1. Co<sub>6</sub>SiGe<sub>3</sub> [Cm], uniaxial strain ε = -3.6% along [001]: OFR2 (remark: doubtful: the average over energy may be far from the value at the Fermi level itself, and can even change the other way) mean density of states in a window of roughly ±0.2 eV centred on E<sub>F</sub> 0.413 states/eV per atom
2. C<sub>24</sub>H<sub>12</sub>B<sub>2</sub>N<sub>4</sub>S<sub>4</sub> [P-1], under 2 GPa: HSE06+D3(BJ) volume per atom 10.8 Å³/atom [expt.: C24H12B2N4S4 (P-1) at ambient pressure: volume = 12.53 Å³/atom (173 K, diffraction)]
3. La2Co4InGa3 [P-4m2], -0.5% uniaxial strain along [001]: r²SCAN volume per atom 17.7 Å³/atom
4. TaNbO<sub>5</sub> (tantalum niobium oxide) [Pm], +2.4% equibiaxial strain in (001), other strain components zero: LDA calculated E<sub>gap</sub> 1.31 eV
5. Pd9CuSn2 [P4/mmm], -1% uniaxial strain along [110]: PBEsol volume per atom 15.1 Å³/atom
6. BaPt4Ag [F-43m]: PBEsol lowest optical-branch frequency at the BZ center (negative for an imaginary mode) 53.42 cm^-1
7. MgMnRh2 [Fm-3m]: r²SCAN (remark: not the ground state) bulk modulus 148 GPa
8. Ag<sub>2</sub>ZnSiS<sub>2</sub>Te<sub>2</sub> [C2]: SG4 (remark: doubtful: it includes the strain energy of another functional's geometry) energy relative to the Fmm2 ordering -5.199 meV atom⁻¹
9. Sr<sub>2</sub>OTe [P4/nmm], under 8 GPa: MS2 strong-absorption onset (α = 10 μm⁻¹) 3.217 eV, reflectance at 589 nm 18.77 %, refractive index at a wavelength of 589 nm 2.529, extinction coefficient κ (λ = 589 nm) 0.011, refractive index at a wavelength of 193 nm 2.197, extinction coefficient κ (λ = 193 nm) 1.754
10. BaAl<sub>2</sub>ZrO<sub>6</sub> (barium aluminum zirconium oxide) [P2<sub>1</sub>/c], under 10 GPa: r²SCAN longest Zr bond length in the first coordination shell 2.240 Å, volumetric change -6.765 %
11. CoSnO<sub>3</sub> (cobalt tin oxide) [R-3], uniaxial strain ε = -2% along [0001]: PBEsol volume per atom 11.1 Å³/atom
12. CdAl<sub>4</sub>P<sub>4</sub>Te [R3m]: HSE06 E<sub>form</sub> -0.59 eV atom⁻¹
13. NaGdRuH<sub>6</sub> (sodium gadolinium ruthenium hydride) [F-43m]: HSE06 largest local spin magnetic moment μ<sub>spin</sub> 6.878 Bohr magnetons
14. SrY<sub>2</sub>S<sub>3</sub> (strontium yttrium sulfide) [P-3m1], relaxed from P-3m1 polymorph 2: HSE06 (remark: doubtful: it includes the strain energy of another functional's geometry) E<sub>form</sub> -2.21 eV atom⁻¹
15. Mn<sub>2</sub>Ge (manganese germanide) [P6<sub>3</sub>/mmc], uniaxial strain ε = -1% along [0001]: PET-OMat-S (machine-learned potential) strain energy E<sub>s</sub> 0.800 meV atom⁻¹, uniaxial normal stress (compression negative) -2.090 GPa
16. Rb4LiI5 [Immm]: r²SCAN calculated E<sub>gap</sub> 4.20 eV
17. permingeatite (Cu<sub>3</sub>SbSe<sub>4</sub>), -2.25% biaxial strain parallel to (110): LDA mean density of states in a window of roughly ±0.2 eV centred on E<sub>F</sub> 0.310 states/eV per atom
18. Na<sub>2</sub>MnF<sub>6</sub> (sodium manganese fluoride) [C2/m], with the lattice vectors of Ag<sub>2</sub>MnF<sub>6</sub>: vdW-DF-C09 net magnetization 0.33 Bohr magnetons per atom
19. SrNbPO<sub>2</sub> [P4/mmm]: MS-PBEl E<sub>form</sub> -1.88 eV atom⁻¹
20. Cr<sub>2</sub>Rh<sub>2</sub>C (chromium rhodium carbide) [R-3m]: vdW-DF2 mean density of states in a window of roughly ±0.2 eV centred on E<sub>F</sub> 1.070 states/eV per atom
21. BrI [Cmcm], -2% biaxial strain in the (001) plane: r²SCAN+D3(BJ) electron band mass 0.73 m0
22. H<sub>2</sub>VO<sub>3</sub> [C2/c], FM state: rev-vdW-DF2 (remark: doubtful: the gap is so narrow that the bands may be crossed or inverted) calculated E<sub>gap</sub> 0.08 eV
23. Cr<sub>2</sub>OTeCl<sub>2</sub> [Pmmn], under 1 GPa: r²SCAN+rVV10 volume per atom 19.7 Å³/atom
24. 1T-PtS<sub>2</sub> [P-3m1], +2% biaxial strain parallel to (10-10): HSE06+D3 calculated E<sub>gap</sub> 1.33 eV [expt.: unstrained PtS2 (P-3m1): band gap = 0.95 eV]